Calculated properties

* SiP [R-3m]: HSEsol calculated lowest direct bandgap 2.656 eV [experimental value: SiP (Cmc21): band gap = 1.71 eV]
* AlSiP [No. 156]: rSCAN calculated lowest direct bandgap 2.296 eV
* ordered In0.4Ga0.4Al0.2P [No. 44]: evGW0@r2SCAN calculated lowest direct bandgap 2.410 eV
* A-type Y2O3, pressure: 8 GPa: QSGW calculated lowest direct bandgap 7.525 eV [experimental value: Y2O3 (Ia-3) at ambient pressure: band gap = 5.5 eV]
* ordered Cd0.5Zn0.5Se0.5Te0.5 [No. 156], ε_biax = -4.5% in the (0001) plane, all other strains zero: B3LYP calculated lowest direct bandgap 1.274 eV, E_strain 43.28 meV/atom, average in-plane normal stress (+ tensile, − compressive) -5.359 GPa
* ordered Ge0.625Si0.375 [No. 6]: hybrid DFT (HSE06) calculated lowest direct bandgap 0.848 eV
* Rb2Ag2ThS4 [No. 12], using the K2Ag2ThS4 cell parameters: DFT-PBEsol calculated lowest direct bandgap 1.395 eV
* GaBP2 [No. 160]: r2SCAN50 calculated lowest direct bandgap 4.420 eV
* ordered Ga0.25Al0.75N [No. 12], pressure: 8 GPa: WC calculated lowest direct bandgap 3.694 eV [experimental value: Ga0.25Al0.75N (alloy, wurtzite, P63mc): band gap = 5.25 eV (film, 300 K, deep-UV photoluminescence)]
* Th4N4BrF3 [No. 107]: hybrid DFT (HSE06) calculated lowest direct bandgap 4.263 eV
* InGa2Al3As4Sb2 [No. 8], uniaxial strain ε = -1.5% along [100]: hybrid DFT (HSE06) calculated lowest direct bandgap 0.868 eV
* ordered Mg0.25Cd0.75Se0.5Te0.5 [No. 38]: hybrid DFT (HSE06) calculated lowest direct bandgap 1.673 eV